hybrid DFT (HSE06) predicts that ZnB₂S₄ (I4̄) has a calculated least direct gap of 3.70 eV.
r2SCANh predicts that BeHF (Pna2₁) has a net magnetic moment of 0.0 μB/atom.
r2SCAN+U gives Tl₂ZnCrF₆ (P4/mmm) a largest atomic moment of 3.17 μB, a magnetisation of 0.00 T and a lead of parallel spins over the best other order of -8 meV per magnetic atom.
DFT (r2SCAN) gives NaBiO3 (Fd-3m) a calculated least direct gap of 0.60 eV.
r2SCAN+U+rVV10 gives TlVI₄ (I4₁/a) (remark: the magnetic order is undecided) a largest atomic moment of 1.93 μB, a magnetisation of 0.00 T and a lead of parallel spins over the best other order of 0.0 meV per magnetic atom.
DFT-PBE gives L21 Co₂TaAl (compare: mixture) a volume in PBE of 13.20 Å³ per atom, a formation energy in PBE of -0.475 eV per atom and a largest moment on an atom in PBE of 1.03 μB.
DFT (r2SCAN) predicts that Li₂La₂Ti₃O₁₀ (I4/mmm) has a calculated band gap of 2.6 eV. In experiments on it, the band gap is 3.64 eV (powder).
r2SCANh predicts that CuAlSi2N4 (I-4) has a calculated band gap of 3.4 eV.
HSEsol gives AgBeSi₃P₅ (P1) a volume of 18 Å³/atom.
PET-MAD, by classical dynamics predicts that Sc₂Pd₂In (P4/mbm) (temperature: 1200) has a mean linear thermal expansion from 300 K to 1200 K in dynamics under a universal potential of 16.3 10⁻⁶/K.
DFT (r2SCAN) predicts that Hf₂TeS₃ (P3m1) has a volume of 26 Å³/atom.
DFT (r2SCAN) gives SrAu₂Zn₂ (I4/mmm) a volume of 21 Å³/atom.
DFT (r2SCAN) predicts that calcium strontium orthosilicate (Pnma) has a net magnetic moment of 0.0 μB/atom.
DFT (r2SCAN) gives Lu3RhPt2Sn3 (P-62m) a shear modulus of 55 GPa and a Young's modulus of 145 GPa.
DFT (r2SCAN) gives EuTiO₃Cl (C2/m) (remark: the magnetic order is undecided) a net magnetic moment of 1.0 μB/atom.
hybrid DFT (HSE06) gives Tl₂PtI₂Cl₄ (I4/mmm) a calculated least direct gap of 1.45 eV.
DFT (r2SCAN) predicts that CaRh₅Ge₃ (Cmcm) has a formation energy of -0.5 eV/atom.
r2SCAN+rVV10 gives B₁₁C₅₈N₁₁ (Pm) a density of 2.30 g/cm³, an energy above competing phases of 29 meV/atom and a cohesive energy of 7.47 eV/atom.
hybrid DFT (HSE06) predicts that Li2BaMg(PO4)2 (P-3) has a calculated least direct gap of 7.92 eV, a density of 3.88 g/cm³ and an energy above competing phases of 7 meV/atom.
DFT (r2SCAN) predicts that W5CoC6 (P-62m) has a largest atomic moment of 1.40 μB, a magnetisation of 0.00 T, a size of the spin polarisation at Fermi level of 0.0 % and a lead of parallel spins over the best other order of -16 meV per magnetic atom.
DFT (r2SCAN) predicts that rhombohedral lanthanum nickel manganite (R3̄) has a net magnetic moment of 0.5 μB/atom. As measured, La2NiMnO6 (P21/c) has a saturation moment per atom of 0.424 μB (polycrystal, magnetisation at 5 K and 5 T).
r2SCAN+U predicts that NaCo₄O₅ (Pm) has a density of 5.89 g/cm³.
r2SCAN+rVV10 gives PbBi₂S₄ (R3̄m) a density of 6.84 g/cm³, an energy above competing phases of 27 meV/atom and a cohesive energy of 3.42 eV/atom. In the lab, PbBi2S4 (galenabismuthite, Pnma) shows a density of 7.04 g/cm³ (298 K, specific gravity).
DFT (r2SCAN) predicts that YU₂S₂ (R3̄m) has a volume of 20 Å³/atom.